tetragonal GaAl$_2$F$_9$ (space group P4/mmm) / PBEsol (remark: doubtful) / a-axis length: 3.665 Å / cell length c: 10.98 Å / mean nearest-neighbour (NN) spacing: 1.817 Å
orthorhombic Pd$_2$SiGe (space group Pmc2$_1$) / SevenNet-0 (machine-learned potential) / Voigt–Reuss–Hill shear modulus: 22.50 GPa / isotropic Young's modulus in the Voigt–Reuss–Hill (VRH) scheme: 63.63 GPa / Voigt-Reuss-Hill Poisson ratio ν$_{VRH}$: 0.414 / v$_L$ (polycrystal): 4.301 km/s / shear sound speed (polycrystalline): 1.650 km/s / Debye characteristic temperature from elastic data: 222.3 K
monoclinic Co$_5$PdNi (space group Cm), (001) in-plane biaxial strain of -1% / MACE-MPA-0 (machine-learned potential) / strain energy E$_s$: 2.262 meV per atom / ⟨σ$_∥$⟩ (tension positive): -3.138 GPa
BaPd2As2 (space group P4/mmm) / vdW-DF-C09 / formation enthalpy: -0.78 eV atom⁻¹
tetragonal GeSnSTe (space group P4/mmm), under an applied pressure of 3 GPa / MACE-MPA-0 (machine-learned potential) / volume: 25.0 Å3/atom
tetragonal LuMnHg$_2$ (space group P4/mmm), (100) in-plane biaxial strain of -1% / PBEsol / near-Fermi-level density of states (DOS, window half-width ≈ 0.4 eV): 0.673 states/eV per atom / highest spin moment of any atom: 3.747 μB / strain energy E$_s$: 1.393 meV per atom / ⟨σ$_∥$⟩ (tension positive): -0.979 GPa
orthorhombic CdZnGe$_4$O$_{10}$ (space group Amm2), -2.4% equibiaxial strain in (001), other strain components zero / LDA (remark: doubtful: it relaxed to a cell whose proportions differ from the given one's by over 8%) / strain energy E$_s$: 16.37 meV per atom / ⟨σ$_∥$⟩ (tension positive): -10.52 GPa
orthorhombic RuCoH$_3$ (space group Cmcm), in the ZrCoH$_3$ lattice / PBE / total magnetic moment per atom: 0.48 μB/atom
rhombohedral GaBAsSb (space group R3m) / r2SCAN+rVV10 / a-axis length: 3.298 Å / cell length c: 25.05 Å / density: 5.851 g/cm^3 / mean nearest-neighbour (NN) spacing: 2.251 Å
cubic BaZrO$_3$, initial space group P4mm / r2SCAN / structural energy difference relative to the Pm$\bar{3}$m form: 0.00 meV per atom
monoclinic Mg$_3$CdZn$_4$O$_8$ (space group Pm) / PBE+D4 / effective mass of electrons: 0.20 mₑ
orthorhombic K$_2$Te$_3$ (space group Pnma), (001) in-plane biaxial strain of +2.25% / PBE / volume: 40.4 Å3/atom; vs experimental value: unstrained K2Te3 (Pnma): volume = 37.70 Å³/atom (diffraction)
Ni3Fe (space group Pmmn), +1% biaxial strain in the (001) plane / PBE / largest Ni–ligand distance in the first coordination shell: 2.558 Å / lattice strain Δd/d$_0$ of the (001) planes: -0.805 %
Mn2Fe3 (space group Fmmm), -3.6% biaxial strain in the (001) plane, other dimensions held / PBEsol / mean nearest-neighbour (NN) spacing: 2.303 Å / distance from iron to the closest atom in its first coordination shell: 2.303 Å / largest Fe–ligand distance in the first coordination shell: 2.392 Å
norsethite BaMgC$_2$O$_6$ (space group R$\bar{3}$m), (10$\bar{1}$0) in-plane biaxial strain of +2.25% / HSE06@PBE / calculated band gap E$_g$: 6.15 eV
WMoTe4 (space group Cc) / rev-vdW-DF2 / volume: 25.6 Å3/atom
TaWS3Te (space group P3m1) / PBE+D3(BJ) / formation enthalpy: -0.83 eV atom⁻¹
rock-salt VC / MACE-MPA-0 (machine-learned potential) / formation enthalpy: -0.45 eV atom⁻¹; vs experimental value: formation enthalpy = -101.7 kJ/mol (NaCl type, 298 K)
B20 MnSi / PBEsol / volume: 11.3 Å3/atom; vs experimental value: volume = 11.82 Å³/atom (diffraction)
hexagonal Fe$_3$N (space group P6$_3$22) / RPBE / total magnetic moment per atom: 1.57 μB/atom; vs experimental value: saturation moment per atom = 1.5 μB (spontaneous magnetisation)
InGa3Te4 (space group P3m1) / PBE+D3(BJ) / calculated band gap E$_g$: 0.22 eV
orthorhombic Ta$_2$Nb$_3$C$_5$ (space group Immm), in the Ta$_2$Nb$_3$N$_5$ lattice / PW91 (remark: doubtful) / near-Fermi-level density of states (DOS, window half-width ≈ 0.2 eV): 0.326 states/eV per atom
delafossite CuTaN$_2$ (space group R$\bar{3}$m), (0001) in-plane biaxial strain of -1.2% / PBEsol / volume: 12.0 Å3/atom; vs experimental value: unstrained CuTaN2 (R-3m): volume = 12.38 Å³/atom (293 K, diffraction)
tetragonal Hg$_4$ZnTe$_5$ (space group I$\bar{4}$m2) / AM05 / volume: 34.6 Å3/atom